Calculated properties

A (110)-oriented surface of SrCaPCl in P4/mmm (12.1-Å-thick slab) was studied in rSCAN (remark: doubtful: it includes the strain energy of another functional's geometry), where its surface energy equals 0.33 J/m2.

Within RPBE, a sheet of WMo2S6 is found to have an ionization energy of 5.74 eV.

Within r²SCAN, a (101̄0)-oriented surface of YPtGa in P6̄2m (12.6-Å-thick slab) is found to have a calculated band gap of 0.00 eV.

A (112̄0)-oriented surface of La₃ScGe₃ in P6̄m2 (4.7-Å-thick slab) was studied in vdW-DF2, where its calculated band gap equals 0.00 eV.

Mn3Si in Fm-3m was studied in PBEsol (remark: doubtful), where its lattice constant a equals 5.582 Å, its density equals 7.368 g/cm³, its mean distance to the nearest neighbour equals 2.417 Å and its shortest distance between two atoms equals 2.417 Å. Measurements on Mn3Si (Fm-3m) find a = 5.715 Å (diffraction) and a density of 6.71 g/cm³ (low temperature form, pycnometry).

Within PBEsol, Y substituting for Zr in ordered Zr₀.₅Hf₀.₅O₂ in P2₁/m (1 out of 4) is found to have a lattice constant a of 5.867 Å, a lattice constant b of 3.459 Å, a lattice constant c of 7.367 Å, a mean distance from the doped site to its 7 nearest neighbours of 2.276 Å and a change in volume per atom of 1.961 %.

A (110)-oriented surface of L21 TiFe₂Sn (8.4-Å-thick slab) was studied in PBEsol, where its density of states within about 0.2 eV of the Fermi level equals 1.004 states/eV per atom, its spin polarisation near the Fermi level equals -50.27 % and its largest spin moment on one atom equals 1.431 μB.

Within PBE+D3(BJ), a freestanding sheet of 2H-SnS₂ (2 ML) is found to have a mean electron mass of 0.39 m_e.

A (110)-oriented surface of B1 PbTe (9.2-Å-thick slab) was studied in PBEsol, where its ionization energy equals 4.73 eV. As measured, PbTe (Fm-3m) has an ionisation energy of 5 eV (sum of gap and electron affinity).

Within HSE06, a freestanding sheet of ordered GeTe₀.₇₅Se₀.₂₅ (remark: doubtful: it includes the strain energy of another functional's geometry) is found to have an energy of mixing from GeSe and GeTe as such sheets of 4.177 meV/atom.

Within r²SCAN, Sc substituting for Hf (site 1 of 2) in Hf₃Nb₂C₅ in R3̄m (Sc doping level: 16.7%) (remark: doubtful) is found to have a lattice constant c of 39.68 Å.

Within PBE+D3(BJ), Sn substituting for Al (site 4 of 4) in ordered AlSe₀.₇₅S₀.₂₅ in P3m1 (Sn doping level: 6.25%) is found to have a lattice constant a of 3.690 Å, a lattice constant c of 16.14 Å, a mean distance from the doped site to its 4 nearest neighbours of 2.645 Å and a change in volume per atom of -0.043 %.

Within PBEsol, a (112̄0)-oriented surface of MoRu in P6̄m2 (5.5-Å-thick slab) is found to have a work function of 4.44 eV.

Within PBEsol+U, Sb substituting for Zn (site 1 of 3) in ordered ZnSe₀.₈Te₀.₂ in I4̄m2 (Sb doping level: 20%) (remark: doubtful) is found to have a net spin moment of the cell of 0.382 μB and a largest spin moment on one atom of 0.083 μB.

Within PBEsol, Rb₄Al₃GaO₈ in P4̄m2 (remark: doubtful) is found to have a hole mass (harmonic mean over directions) of 1.964 m_e.

A (001)-oriented surface of CuAuSn in I4/mmm (19.2-Å-thick slab) was studied in PBE (remark: doubtful), where its density of states within about 0.2 eV of the Fermi level equals 0.338 states/eV per atom.